Computed values

| compound | space group | system | method | V/N [Å^3/atom] | measured |
|---|---|---|---|---|---|
| cubic LiScSi | F-43m | - | r2SCAN+rVV10 | 20.4 | - |
| tetragonal Ba₂Sn | P4₂/mnm | - | r2SCAN+rVV10 | 57.2 | - |
| wurtzite indium(III) antimonide | - | - | r²SCAN | 35.2 | InSb (F-43m): volume = 33.98 Å³/atom (diffraction) |
| monoclinic IrGe | C2/m | non-spin-polarized | r²SCAN | 16.1 | IrGe (Pnma): volume = 15.37 Å³/atom (diffraction) |
| tetragonal BaMgSn | P4/nmm | - | r²SCAN | 33.3 | - |
| orthorhombic Li₂CrCl₄ | Cmmm | - | r2SCAN+rVV10 | 19.2 | Li2CrCl4 (C2/c): volume = 20.39 Å³/atom (diffraction) |
| orthorhombic LuTeBr | Pmmn | - | r2SCAN+rVV10 | 32.9 | - |
| tetragonal MgMn₂N₂ | P4₂/nmc | - | r²SCAN | 12.2 | - |